First-principles data

We ran DD-r2SCANH with spin-orbit coupling on AgZn₂GaS₄ in I4̄2m, No. 121 and found that its calculated band-gap energy is 3.17 eV.
We ran HSE06 on Rb₂AgScF₆ in Fm3̄m, No. 225 and found that its calculated band-gap energy is 5.22 eV.
When Pt₇Au₂ in P3̄m1, No. 164 (spin polarisation off) is calculated with r2SCAN+rVV10, the calculated band-gap energy is 0.00 eV.
We ran r2SCAN+U on CsGdMo₂O₈ in Pccm, No. 49 and found that its calculated band-gap energy is 4.01 eV.
When AgInSeS in I2₁2₁2₁, No. 24 is calculated with HSE06 with spin-orbit coupling, the calculated band-gap energy is 1.21 eV.
When NaZn2GaSe4 in I-42m is calculated with G0W0 with spin-orbit coupling, the calculated band-gap energy is 2.71 eV.
When TiV5C4 in C2/m is calculated with r²SCAN, the calculated band-gap energy is 0.00 eV.
When Ga₂Te₃ in Imm2, No. 44 is calculated with HSE06, the calculated band-gap energy is 0.95 eV. When Ga2Te3 (sphalerite, F-43m) is measured, the band gap is 1.35 eV (298 K).
When Nb₃SiN in Cmcm, No. 63 is calculated with r²SCAN, the calculated band-gap energy is 0.00 eV.
We ran HSE06 on γ-Sr₂GeSe₄ and found that its calculated band-gap energy is 2.70 eV. Measurements on Sr2GeSe4 (Ama2) find a band gap of 2.0 eV (optical).
We ran r2SCANh on ZnGaPS in R3m, No. 160 and found that its calculated band-gap energy is 2.83 eV.
When RuSi2 in Cmce is calculated with HSE06, the calculated band-gap energy is 1.12 eV.
When ordered ZnSe₀.₂₅S₀.₇₅ in Pmn2₁, No. 31 is calculated with HSEsol, the calculated band-gap energy is 3.09 eV.
When Li₂HgBi in F4̄3m, No. 216 is calculated with r2SCAN+rVV10, the calculated band-gap energy is 0.00 eV.
When ordered Mg₂Ge₀.₅Si₀.₅ in R3̄m, No. 166 is calculated with HSE06, the calculated band-gap energy is 0.53 eV.
We ran r²SCAN on Cs2MnF5 in P4/mmm and found that its calculated band-gap energy is 1.57 eV.
When Ca₂Sn₃O₈ in C2/m, No. 12 is calculated with HSE06, the calculated band-gap energy is 4.32 eV.
We ran HSE06 on AgCuZnSiSe4 in I-4 and found that its calculated band-gap energy is 1.43 eV.
We ran HSE06 on antifluorite K₂O and found that its calculated band-gap energy is 3.15 eV.
When MgZnO2 in P3m1 is calculated with HSE06, the calculated band-gap energy is 3.54 eV. In the lab, MgZnO2 (alloy, P63mc) shows a band gap of 4.5 eV (film).
We ran HSE06 on Ag₂O₃ in Fdd2, No. 43 and found that its calculated band-gap energy is 1.75 eV.
When pyrochlore Y₂Pt₂O₇ is calculated with HSE06, the calculated band-gap energy is 3.19 eV.
We ran r2SCAN+rVV10 on Mg₂CdZn₂S₅ in Imm2, No. 44 and found that its calculated band-gap energy is 2.60 eV.
We ran HSE06 on SrAg2GeS4 in I222 and found that its calculated band-gap energy is 1.41 eV. In experiments on SrAg2GeS4 (tetragonal), the band gap is 1.73 eV.
We ran r²SCAN on Fe₅Ni₃ in Cmmm, No. 65 and found that its calculated band-gap energy is 0.00 eV.
We ran PBEsol on Ti₃Ni₁₃ in P4/mmm, No. 123 and found that its calculated band-gap energy is 0.00 eV.
We ran r2SCAN+rVV10 on Ba₃HgTl in Cmcm, No. 63 and found that its calculated band-gap energy is 0.00 eV.
When Cu₃Ga in I4/mmm, No. 139 is calculated with r²SCAN, the calculated band-gap energy is 0.00 eV.
We ran HSE06 on Mg2CdO3 in P-3m1 and found that its calculated band-gap energy is 3.68 eV.
When LiCaAl₃N₄ in I4₁/a, No. 88 is calculated with HSE06, the calculated band-gap energy is 4.27 eV.
When Mg(OH)F in Pnma is calculated with HSE06, the calculated band-gap energy is 6.99 eV.
When Sr₂Zn₂As₃ in C2/m, No. 12 is calculated with HSE06, the calculated band-gap energy is 0.66 eV.